(110)-oriented VN surface (F-43m), slab thickness = 4.6 Å by r²SCAN+rVV10 (remark: doubtful: it includes the strain energy of another functional's geometry) → surface formation energy 1.9 J/m2
PdNiAlBi (Pmn21) by PET-OMat-S (machine-learned potential) (remark: without LO-TO splitting) → highest-frequency Γ mode without LO–TO splitting 278 1/cm
NaLiTaNbO6 (C2) by HSE06 → computed maximum bandgap in the neighbourhood of the Fermi energy 5.394 eV, computed HOMO-LUMO gap 5.394 eV
ZnSiCS (R3m), free-standing 2D crystal, 1 monolayer by PBE+D3(BJ) → computed bandgap energy 0.0 eV
3C-Ag by PBE → bulk modulus 88 GPa [experiment: bulk modulus = 103.8 GPa (300 K, adiabatic)]
CdPbSeTe (P3m1), (11-20) surface, 4.6 Å film by PBE → surface formation energy 0.1 J/m2
(001)-oriented rock-salt AgCl surface, slab thickness = 22.2 Å by WC (remark: doubtful: it includes the strain energy of another functional's geometry) → surface formation energy 0.2 J/m2
(11-20)-oriented SiGe surface (R3m), 9.9 Å layer with hydrogen surface passivation by HSE06@PBE → electron affinity (EA) 3.3 eV
BiSb3S3Te3 (Cm), free-standing 2D crystal, 2-layer-thick film by PBEsol+D3 (remark: doubtful) → ionization energy 5.0 eV
(110)-oriented zinc-blende InP surface (F-43m), slab thickness = 8.3 Å by HSE06@PBE → ionization energy 5.6 eV [experiment: ionisation energy = 5.69 eV (zincblende, (110) face, 300 K, photoemission)]
AlB3Sb2As2 (Cmm2) by HSE06 (remark: doubtful: it includes the strain energy of another functional's geometry) → mixing energy relative to AlB3Sb4 and AlB3As4 in the P-43m structure 55.15 meV per atom
Mn2FeSn (Ama2) by LDA → total magnetic moment per atom 1.2 μ_B/atom [experiment: Mn2FeSn (alloy, P63/mmc): saturation moment per atom = 1.045 μB (5 K, neutron powder diffraction)]